Simulation summary

Al6WO12 (R-3) by DFT-PBEsol (remark: doubtful) -> effective mass of electrons 6.08 m0
SnB (R3m) by DFT-r2SCAN -> basal-plane resistivity scaling figure of merit (ρ_0λ) 9.525 10⁻¹⁶ Ω m², (ρλ)_c 21.68 10⁻¹⁶ Ω m²
Ti3VC2 (R-3m), cell parameters taken from Ti3TaC2 by DFT-PBEsol -> DOS within ~0.4 eV of E_F 0.733 states/eV per atom
MgCdZnSe3 (P1) by TASK -> theoretical direct band gap 3.132 eV
WPd3 (I4/mmm), at 5 GPa by LDA (VWN) -> DOS within ~0.2 eV of E_F 0.654 states/eV per atom, average v_F 3.953 10⁵ m/s
NiSnF6 (R-3) by DFT-HSE06 -> lattice parameter a 5.303 Å, c-axis lattice parameter 13.77 Å, density 4.327 g/cm³, average nearest-neighbor distance ⟨d_NN⟩ 1.974 Å, shortest Sn nearest-neighbour distance 1.969 Å, longest Sn bond length in the first coordination shell 1.969 Å; vs measured: a = 5.15 Å (powder, uncertain last digit)
CaCdCu4O6 (Pmm2) by DFT-r2SCAN (remark: doubtful: two programs disagree under PBEsol) -> average nearest-neighbor distance ⟨d_NN⟩ 1.932 Å, shortest Cu nearest-neighbour distance 1.861 Å
Nb2W3Ta4 (P-3m1) by N12 -> volume per atom 16.9 Å^3/atom
Al3P2As (P3m1) by PBEsol+D3(BJ) -> direction-averaged hole mass m_h (harmonic mean) 0.308 m0
tantalum phosphide (I41md), -2.4% [001] uniaxial strain by DFT-r2SCAN -> volume per atom 15.6 Å^3/atom
Sc4PSe3 (Pm-3m), biaxially strained by +2% in the (111) plane by TM -> E_strain 6.141 meV/atom, average of the two in-plane principal stresses (tension taken as positive) 2.660 GPa
LaNi4Si (Cmmm) by HSE12s+SOC -> volume per atom 14.0 Å^3/atom
Zr8CoNi3 (P422) by DFT-r2SCAN -> theoretical bandgap energy 0.00 eV
CsRb2LaI6 (R3) by DFT-PBEsol -> incompressibility 8 GPa
VTa2B2 (P4/mbm), cell parameters taken from VMo2B2 by DFT-HSE06 -> DOS within ~0.2 eV of E_F 0.234 states/eV per atom
Cs4TlI4Cl (I4), +0.8% uniaxial strain along [100] by DFT-r2SCAN -> E_strain 0.161 meV/atom, axial stress under uniaxial loading (tensile positive) 0.121 GPa
Mg2Cd2SeS3 (Pmm2) by DFT-r2SCAN -> volume per atom 19.7 Å^3/atom
Sr2Y (R-3m), cell parameters taken from Sr2Ca by DFT-r2SCAN -> average nearest-neighbor distance ⟨d_NN⟩ 4.025 Å, ⟨d_NN⟩ (Y site, 12-fold coordination) 4.103 Å
BeZn3Te4 (P-43m) by SevenNet-0+D3(BJ) (machine-learned potential) -> volume per atom 26.5 Å^3/atom
KNaBa2Br6 (R3), (0001) in-plane biaxial strain of +1.5%, no out-of-plane cell relaxation by GW (G0W0 from r2SCAN) -> theoretical bandgap energy 7.07 eV
rocksalt zirconium monosulfide (Fm-3m) by MS0 -> volume per atom 17.8 Å^3/atom; vs measured: ZrS (P4/nmm): volume = 19.88 Å³/atom (diffraction)
LiCuGa2Se3S (Cm) by PET-OMat-S (machine-learned potential) -> E_form -0.70 eV per atom
Pd3Ag (Pm-3m), biaxially strained by -0.75% in the (001) plane by DFT-r2SCAN (remark: doubtful) -> average v_F 3.112 10⁵ m/s
WNi3Zn2 (P4/mmm) by MS-B86bl -> volume per atom 12.1 Å^3/atom